[GGA-PBE] tetragonal Ag2 Zn1 (I4/mmm), indium incorporated on the zinc sublattice (InZn), substitution level 1/9: substitution energy = 0.23 eV
[GGA-PBE] (110) orthorhombic S4 Sn1 Ti1 surface (Imma), 5.0 Å thick layer: calculated direct gap E_g,dir = 0.721 eV
[HSE06@PBE] PbSn2O3 (P21/m), sheet, 1 layer: ionisation energy = 5.60 eV
[HSEsol] SnGe2Si3N8 (Pm), Al substituting for Si (site 2 of 3), 1 in 9: calculated largest spacing between adjacent energy levels near the Fermi level = 3.043 eV, calculated E_LUMO − E_HOMO = 0.000 eV, net magnetic moment of the simulation cell (spin only) = 1 μB, maximum site-projected spin moment = 0.228 μB
[DFT-LDA] SnGeSe2 (Pmc21): calculated direct gap E_g,dir = 0.802 eV
[GLLB-SC] tetragonal Bi2 Cl5 F1 (I4/mmm): electron effective mass = 0.22 mₑ
[HSEsol] ScNbO4 (I-4m2): calculated E_gap = 3.31 eV; vs experiment: ScNbO4 (P2/c): optical gap = 4.8 eV (from a fit with excitons, not a Tauc plot, at room temperature, by diffuse reflectance, on a powder)
[GGA-PBE] Cr, (001)-oriented film, thickness ≈ 10 Å, Fe substituted for the outermost Cr (remark: doubtful): work function Φ = 3.79 eV
[PBE0@PBE] rhombohedral MoS₂, isolated sheet, N = 3 layers (remark: doubtful): ionisation energy = 5.86 eV; vs experiment: MoS2 (2H monolayer, P63/mmc): ionisation energy = 6.02 eV (monolayer, UPS)
[GGA-PBEsol] rhombohedral Cd1 Pb1 Se1 Te1 (R3m), antimony incorporated on the tellurium sublattice (SbTe), substitution level 1/7 (remark: doubtful: it includes the strain energy of another functional's geometry): substitution energy = 1.14 eV
[PW91] Hg3SeTe2 (P3m1), (11-20) surface, 9.0 Å film (remark: doubtful: it includes the strain energy of another functional's geometry): specific surface energy = 0.08 J m⁻²
[GGA-PBEsol] Br1 Cl5 Mg3, isolated sheet: CBM depth below vacuum = 2.22 eV
[GGA-PBEsol] orthorhombic Hg1 Mg2 O4 Zn1 (Pmmm), antimony incorporated on the magnesium sublattice (SbMg) (site 1 of 2), biaxial ε_∥ = +1% on (100), 25% Sb: a = 4.666 angstrom, length of lattice vector b = 4.504 angstrom, c-axis lattice parameter = 4.522 angstrom, average distance from the dopant site to its 6 nearest neighbors = 2.383 angstrom, relative variation of the volume per atom = 5.525 %
[GGA-PBE] Pt2NiCuAl5 (P3m1), (11-20) surface, 6.1 Å film: work function Φ = 4.36 eV
[GGA-PBEsol] trigonal Pt1 Se1 Te1 (P3m1), neutral tellurium antisite on the platinum site (TePt), supercell size: 27 atoms: mean radial shift ⟨Δr⟩ of the defect's first neighbours (negative if inward) = 0.250 angstrom, max. displacement of host atoms = 0.310 angstrom
[GGA-PBEsol] Br1 Cl3 N4 Zr4, neutral chlorine vacancy defect (VCl) (site 1 of 2) in a sheet, supercell size: 36 atoms (remark: doubtful: the moment doesn't fit the electron count, so bands are partly filled on this k-mesh): net magnetic moment of the simulation cell (spin only) = 0.778 μB, maximum site-projected spin moment = 0.048 μB
[GGA-PBE] (110) Cl1 K1 surface, 20.3 Å thick layer: ionisation energy = 5.80 eV; vs experiment: Cl1 K1 (Fm-3m): ionisation energy = 8.6 eV (slow-electron absorption)
[TPSS] β-Si₃N₄ (P6₃/m): calculated largest spacing between adjacent energy levels near the Fermi level = 4.409 eV, calculated E_LUMO − E_HOMO = 4.409 eV; vs experiment: Si3N4 (amorphous): band gap = 5.0 eV (298 K)
[GGA-PBEsol] calcite-type CdCO₃: reciprocal of the direction-averaged inverse hole effective mass = 1.642 mₑ, highest phonon frequency at q = 0 for the cell used in the calculation = 1389 cm⁻¹
[MACE-MPA-0 (machine-learned potential)] (112̄0) R8 Ge surface, 12.5 Å film with H-terminated surfaces: E_surf with the bulk solid and H₂ molecules as reference states = 0.257 J m⁻²
[r²SCAN] (001) B1 YN surface, 12.1 Å thick layer: calculated direct gap E_g,dir = 0.631 eV; vs experiment: bulk YN (Fm-3m): smallest direct gap = 1.45 eV (powder, optical absorption edge)
[GGA-PBE] cubic Ge5 N8 Si1 (F4̄3m), neutral oxygen interstitial (Oᵢ), supercell size: 28 atoms: max. displacement of host atoms = 0.462 angstrom
[r²SCAN] ScAlN2 (C2/m), neutral N vacancy (next to 2 Al and 4 Sc), 24-atom cell, from the pure elements: formation energy E_f = 4.26 eV
[GGA-PBE] (112̄0) rhombohedral Ag2 Br1 I1 surface (R3m), 8.9 Å thick layer: ionisation energy = 5.86 eV